Simulation summary

Q: What does PBE0@PBE give for a sheet of In4Ga2Se5S?
A: The calculated band-gap energy is 3.2 eV.

Q: What does MACE-MPA-0 (machine-learned potential) give for InGa2N2As [P3m1]?
A: The bulk modulus K is 88 GPa.

Task: estimate the r2SCAN+D3(BJ) result for hawleyite (CdS) (biaxially strained by -1% in the (001) plane).
Answer: volume 25 Å³ per atom
Experimentally, unstrained CdS (F-43m) has a volume of 24.81 Å³/atom (diffraction).

Task: estimate the LDA result for FeNiS4 [P2/m] (-0.5% uniaxial strain along [100]).
Answer: calculated band-gap energy 0.0 eV